We ran DFT-PBEsol on delafossite CuGaO2 (R-3m) (remark: doubtful) and found that its hole mass (harmonic mean over directions) is 1.194 m_e.
We ran SevenNet-0 (machine-learned potential) on InScGaAlO6 (R3) and found that its volume is 10.9 Å³ per atom.
When LuTaO4 (Cmmm) is calculated with SevenNet-l3i5 (machine-learned potential), the lowest optical phonon at the zone centre (negative if imaginary) is -92.94 cm⁻¹.
When Cu3SbSe4 (I-42m) is calculated with DFT-PBEsol, the lattice constant a is 5.632 Å, the lattice constant c is 11.20 Å, the density is 5.875 g/cm³, the mean distance to the nearest neighbour is 2.407 Å, the shortest distance from Se to its first shell of neighbours is 2.376 Å and the longest distance from Se to its first shell of neighbours is 2.626 Å. Experimentally, it has a = 5.654 Å and a density of 6 g/cm³ (298 K, pycnometric).
We ran PET-OMat-S+D3(BJ) (machine-learned potential) on epsilon-InSe (P-6m2) and found that its bulk modulus is 29 GPa. When InSe (3-layer polytype, R3m) is measured, the bulk modulus is 24 GPa (single crystal, single-crystal X-ray diffraction under pressure).
When an isolated sheet of PbSnCl4 is calculated with HSE06@PBE, the electron affinity is 4.09 eV.
We ran DFT-PBE on CrBiMoSb3 (Pm) (uniaxial strain ∥ [100]: +2.4%) and found that its density of states within about 0.2 eV of the Fermi level is 0.784 states/eV per atom, its spin polarisation near the Fermi level is -17.13 % and its largest spin moment on one atom is 2.957 μB.
We ran HSE06@PBE on α-Al2O3 (R-3c) and found that its calculated smallest direct gap is 7.977 eV. Measurements on it find a band gap of 8.8 eV (α, 300 K).